How well do first-principles methods describe Pb3Mn5V2O16 (P-3m1)?

### Volume
| source | value | notes |
|---|---|---|
| experiment | 12.65 Å³/atom | diffraction |
| r2SCAN+U | 12.46 Å³/atom | calculated |